First-principles data

Compound  Space group  Case  Theory  Remark  Result  measured
monoclinic potassium tantalate  No. 15  K-site Ba (BaK), substituted fraction x = 1/8  HSE06  -  calculated largest spacing between adjacent energy levels near the Fermi level 3.584 eV; calculated HOMO-LUMO energy gap ΔEHL 1.535 eV; total spin magnetic moment of the cell 1 μB; maximum local spin moment 0.216 μB  undoped KTaO3 (cubic perovskite, Pm-3m): band gap = 3.57 eV (electroreflectance)
tetragonal ordered Mg0.5Cd0.25Hg0.25Te  No. 82  Te-site I (ITe), substituted fraction x = 1/16  r²SCAN  -  calculated largest spacing between adjacent energy levels near the Fermi level 1.603 eV; calculated HOMO-LUMO energy gap ΔEHL 0.000 eV  -
InGa3PSb3  R3m  Sn substituting for Ga, 1 in 12  HSE06  -  calculated largest spacing between adjacent energy levels near the Fermi level 0.273 eV; calculated HOMO-LUMO energy gap ΔEHL 0.000 eV  -
LaSe2  C2/m  S substituting for Se (next to 4 La and 1 Se), 1 in 16  HSE06  -  calculated largest spacing between adjacent energy levels near the Fermi level 2.033 eV; calculated HOMO-LUMO energy gap ΔEHL 2.033 eV  LaSe2 (P21/c): band gap = 1.06 eV (film, optical transmission)
rhombohedral Na3WO3F3  No. 146  neutral Na vacancy defect (VNa) (site 2 of 3), 30-atom supercell  DD-PBE0  -  calculated largest spacing between adjacent energy levels near the Fermi level 4.731 eV; calculated HOMO-LUMO energy gap ΔEHL 0.000 eV; total spin magnetic moment of the cell 1 μB; maximum local spin moment 0.289 μB  -
TeSe2  -  S substituting for Se in a sheet, 1 in 24  HSE06  -  calculated largest spacing between adjacent energy levels near the Fermi level 0.943 eV; calculated HOMO-LUMO energy gap ΔEHL 0.943 eV  -
tetragonal SrCu2B2O6  No. 140  Cu-site Fe (FeCu), substituted fraction x = 1/8  HSE06  not the ground state; doubtful  calculated largest spacing between adjacent energy levels near the Fermi level 2.443 eV; calculated HOMO-LUMO energy gap ΔEHL 2.443 eV; total spin magnetic moment of the cell 6.998 μB; maximum local spin moment 1.951 μB  -
Cs2PtCl2Br2  Pmm2  -  HSEsol  -  calculated largest spacing between adjacent energy levels near the Fermi level 3.374 eV; calculated HOMO-LUMO energy gap ΔEHL 3.374 eV  -
orthorhombic ordered Mg0.25Zn0.75O  No. 63  -  HSE06  -  calculated largest spacing between adjacent energy levels near the Fermi level 3.188 eV; calculated HOMO-LUMO energy gap ΔEHL 3.188 eV  Mg0.25Zn0.75O (alloy, P63mc): band gap = 3.83 eV (film, optical absorption)
monoclinic TlCuBiCl6  No. 5  neutral native Cl interstitial (Cl(i)), 27-atom supercell  r2SCANh  -  calculated largest spacing between adjacent energy levels near the Fermi level 2.258 eV; total spin magnetic moment of the cell 2 μB; maximum local spin moment 0.618 μB  -
rhombohedral tin disulfide  No. 166  Sn-site Te (TeSn) (site 2 of 2), substituted fraction x = 1/12  rVV10  -  calculated largest spacing between adjacent energy levels near the Fermi level 0.616 eV; calculated HOMO-LUMO energy gap ΔEHL 0.616 eV  undoped SnS2 (hexagonal, P-3m1): band gap = 2.3 eV
monoclinic CuI2O6  No. 11  neutral native Cu interstitial (Cu(i)), 36-atom supercell  r2SCAN+rVV10  -  calculated largest spacing between adjacent energy levels near the Fermi level 0.896 eV; calculated HOMO-LUMO energy gap ΔEHL 0.000 eV  -
monoclinic Li3ScB2O6  No. 14  -  GAM  -  calculated largest spacing between adjacent energy levels near the Fermi level 4.653 eV; calculated HOMO-LUMO energy gap ΔEHL 4.653 eV  -
CuAs3O8  C2/m  Ge substituting for As (6-fold site), 1 in 12  r²SCAN  -  calculated largest spacing between adjacent energy levels near the Fermi level 0.366 eV; calculated HOMO-LUMO energy gap ΔEHL 0.000 eV  -
orthorhombic Cs4AgI3  No. 65  Ag-site Cu (CuAg), substituted fraction x = 1/4  HSE06  -  calculated largest spacing between adjacent energy levels near the Fermi level 2.614 eV; calculated HOMO-LUMO energy gap ΔEHL 2.614 eV  -
tetragonal rubidium tetrachloromanganate(II)  No. 139  -  r2SCAN+rVV10  -  calculated largest spacing between adjacent energy levels near the Fermi level 3.662 eV; calculated HOMO-LUMO energy gap ΔEHL 3.662 eV  -
Zn2Cl3Br  Pmm2  Cd substituting for Zn (next to 2 Br and 2 Cl), 1 in 8  HSE06+D3(BJ)  -  calculated largest spacing between adjacent energy levels near the Fermi level 4.291 eV; calculated HOMO-LUMO energy gap ΔEHL 4.291 eV  -
monoclinic Mg2Zn4S3Se3  No. 8  neutral Se vacancy defect (VSe) (next to 1 Mg and 3 Zn), 48-atom supercell  HSE06  -  calculated largest spacing between adjacent energy levels near the Fermi level 2.686 eV; calculated HOMO-LUMO energy gap ΔEHL 2.686 eV  -
cubic IrAsTe  No. 198  neutral As vacancy defect (VAs), 48-atom supercell  HSE06  -  calculated largest spacing between adjacent energy levels near the Fermi level 0.777 eV; calculated HOMO-LUMO energy gap ΔEHL 0.000 eV  -
orthorhombic Pb6Se5Te  No. 47  neutral Pb vacancy defect (VPb) (site 4 of 4), 24-atom supercell  optB88-vdW  -  calculated largest spacing between adjacent energy levels near the Fermi level 0.415 eV; calculated HOMO-LUMO energy gap ΔEHL 0.000 eV  -
rhombohedral GaAlS3  No. 155  -  HSE06  -  calculated largest spacing between adjacent energy levels near the Fermi level 2.307 eV; calculated HOMO-LUMO energy gap ΔEHL 2.307 eV  -
monoclinic lanthanum(III) tungstate  No. 15  W-site Cr (CrW) (4-fold site), substituted fraction x = 1/6  r2SCAN+rVV10  -  calculated largest spacing between adjacent energy levels near the Fermi level 2.918 eV; calculated HOMO-LUMO energy gap ΔEHL 2.918 eV  -
monoclinic NaInSeTe  No. 9  -  DD-RSH-CAM  -  calculated largest spacing between adjacent energy levels near the Fermi level 2.708 eV; calculated HOMO-LUMO energy gap ΔEHL 2.708 eV  -
tetragonal MgIn2Po4  No. 82  -  rVV10  -  calculated largest spacing between adjacent energy levels near the Fermi level 0.224 eV; calculated HOMO-LUMO energy gap ΔEHL 0.224 eV  -
rhombohedral Lu2C3N6  No. 167  -  DD-r2SCANH  -  calculated largest spacing between adjacent energy levels near the Fermi level 6.621 eV; calculated HOMO-LUMO energy gap ΔEHL 6.621 eV  -
monoclinic ordered SnGe0.5Si1.5N4  No. 12  Ge-site Pb (PbGe), substituted fraction x = 1/4  revPBE0  -  calculated largest spacing between adjacent energy levels near the Fermi level 2.873 eV; calculated HOMO-LUMO energy gap ΔEHL 2.873 eV  -
orthorhombic copper zinc silicon sulfide  No. 31  Si-site W (WSi), substituted fraction x = 1/4  HSE06  -  calculated largest spacing between adjacent energy levels near the Fermi level 1.608 eV; calculated HOMO-LUMO energy gap ΔEHL 1.608 eV; total spin magnetic moment of the cell 2 μB  undoped Cu2ZnSiS4 (orthorhombic wurtz-stannite, Pmn21): optical gap = 3.25 eV (optical band edge)
rhombohedral Mg2BeCdS4  No. 160  -  HSE06  -  calculated largest spacing between adjacent energy levels near the Fermi level 3.212 eV; calculated HOMO-LUMO energy gap ΔEHL 3.212 eV  -
orthorhombic ordered HfSn0.5Ge0.5O4  No. 35  Sn-site Ga (GaSn), substituted fraction x = 1/4  r²SCAN  -  calculated largest spacing between adjacent energy levels near the Fermi level 3.347 eV; calculated HOMO-LUMO energy gap ΔEHL 0.000 eV  -
CrVP2O8F2  P-1  -  r2SCAN0  doubtful  calculated largest spacing between adjacent energy levels near the Fermi level 2.069 eV  -
zinc gallate spinel  -  -  HSE06  -  calculated largest spacing between adjacent energy levels near the Fermi level 4.408 eV; calculated HOMO-LUMO energy gap ΔEHL 4.408 eV  -
tetragonal AgHg2AlS4  No. 121  Ag-site Cd (CdAg), substituted fraction x = 1/5  HSE06  -  calculated largest spacing between adjacent energy levels near the Fermi level 1.451 eV; calculated HOMO-LUMO energy gap ΔEHL 0.000 eV  -